First-principles data

DFT (r2SCAN) gives monoclinic Ag₅TeO₄ (C2/m) a visible transmittance T_vis at a film thickness of 10 nm of 69 %, a width of the energy range where the principal components of Re ε differ in sign of 0.95 eV and a mean interband ε″ (800–2500 nm) of 5.2.
hybrid DFT (HSE06) predicts that RbOsO4 (I41/a) has a calculated Eg (direct) of 1.94 eV.
r2SCAN+U+rVV10 gives rhombohedral NiSO₃·6H₂O (R3) a V/N of 9 A^3/atom. Experiment gives it a volume of 8.79 Å³/atom (diffraction).
DFT (r2SCAN) predicts that La2PdPt2 (Immm) has a La 5d contribution to N(EF) in states per eV per La atom of 0.69, a La 4f contribution to N(EF) in states per eV per La atom of 0.067, a Pd 4d contribution to N(EF) in states per eV per Pd atom of 0.16 and a Pt 5d contribution to N(EF) in states per eV per Pt atom of 0.18.
r2SCAN+rVV10 gives triclinic C₇H₁₂Cl₃NO₄ (P1̄) a 2p orbital population per N atom (occupied states) of 3.9, a barycentre of the filled part of the N 2p band referenced to the valence band edge Ev of -6.61 eV, a 3p orbital population per Cl atom (occupied states) of 5.0 and a barycentre of the filled part of the Cl 3p band referenced to the valence band edge Ev of -2.35 eV.
r2SCAN+rVV10 gives ZnAs2F8 (C2/c) an E_hull of 97 meV per atom, an energy of cohesion of 3.64 eV per atom and a density of 3.95 g/cm3.
DFT (r2SCAN) gives tetragonal NbRhPtCu (I4̄m2) a DOS at EF with SOC of 0.41 per eV per atom and a cohesive energy with SOC of 5.70 eV per atom.
r2SCAN+rVV10 shifted to the HSE06 gap gives triclinic C₂₆H₁₈Br₂Cl₂CuN₄O₆S₂ (P1̄) a RI at 589 nm (vibration direction 33° from a) of 1.58, a 589 nm refractive index along an indicatrix axis inclined at 50° to b of 1.99 and a refractive index at 22° from [001] at a wavelength of 589 nm of 2.08.
DFT (r2SCAN) gives monoclinic Cs₄AmO₄ (C2/m) an Am–O nearest-neighbor distance of 2.16 Å and a Cs–O nearest-neighbor distance of 2.74 Å.
DFT (r2SCAN) predicts that HfVSi (I4/mmm) has a volume dependence of the magnetic moment, ∂ln m/∂ln V of 12.1 and a bulk modulus B of 152 GPa.
r2SCAN+rVV10 gives monoclinic Ag₂ZrI₈ (C2/m) an Ag–I nearest-neighbor distance of 2.75 Å, a dNN(I–I) of 2.75 Å and a Zr–I nearest-neighbor distance of 2.88 Å.
DFT (r2SCAN) predicts that tetragonal Y₂RhPd (P4/mmm) has a ⟨V_Bader⟩(Y) of 15.0 Å^3, a ⟨V_Bader⟩(Rh) of 26.8 Å^3 and a ⟨V_Bader⟩(Pd) of 25.8 Å^3.
DFT (r2SCAN) predicts that orthorhombic VRu (Pmma) has a N(EF) of 0.44 per eV per atom.
DFT (r2SCAN) predicts that triclinic Bi₂₅GaO₃₉ (P1) has a Ga–O nearest-neighbor distance of 1.85 Å and a Bi–O nearest-neighbor distance of 2.06 Å.
DFT (r2SCAN) gives tetragonal Cu₂PdGeS₄ (I4̄2m) an interband ε2 at 3 eV of 3.3 and an interband ε2 at 5 eV of 8.4.
DFT (r2SCAN) predicts that rhombohedral Ba₃Pt₈Zn (R3m) has an interband ε2 at 3 eV of 14 and an interband ε2 at 5 eV of 7.4.